According to r2SCAN+rVV10, anti-Ruddlesden-Popper Ca4Sb2O (I4/mmm) has a volume of 25.2 Å³ per atom. As measured, it has a volume of 25.53 Å³/atom (diffraction).

According to hybrid DFT (HSE06), famatinite Cu3SbS4 (I-42m) has a net moment of 0.00 μB per atom.

At the DFT (r2SCAN) level, K2Mg3H8 (C2/m) shows a density of 1.40 g/cm³, an energy above competing phases of 34 meV/atom and a cohesive energy of 2.27 eV/atom.

According to AFQMC on cohesion (against r2SCAN), Li5PS (P4/mmm) has a correction by AFQMC to the cohesive energy of 0.09 eV per atom.